DFT results

compound	space group	method	remark	result	lab value
CdGe₂O₆Zn	R-3	r2SCAN	-	bulk elastic modulus 183 GPa	-
KY3Hf4Sb2Te2O24	P-3	r2SCAN	-	G-modulus 48 GPa; elastic modulus 124 GPa	-
Li2NiCoO4	P-1	r2SCAN+U	-	magnetization M 0.0 μ_B/atom	-
LaScO3	R3c	HSE06	-	calculated smallest direct band-gap energy Eg,dir 5.98 eV; D_calc 5.78 g/cm^3	LaScO3 (Pnma): band gap 6.0 eV (onset of optical conductivity); LaScO3 (perovskite, Pnma): density 5.786 g/cm³ (from unit-cell volume)
Ca6In2O	Fm-3m	r2SCAN	the magnetic order is undecided	max. atomic moment 0.16 Bohr magnetons; magnetization 0.08 T; abs(P(EF)) 53 %	-
Co₂MnMo	Fm-3m	r2SCAN	-	magnetization M 1.7 μ_B/atom	-
MnN₂Zr(010) surface	Pnma	r2SCAN	-	IP 3.6 eV	-
C₂NZr₈	C2/m	r2SCAN	-	D_calc 6.35 g/cm^3; E_compound − E_competing phases 102 meV/atom; cohesive energy of the solid 6.64 eV atom⁻¹; N(EF) 0.62 per eV per atom	-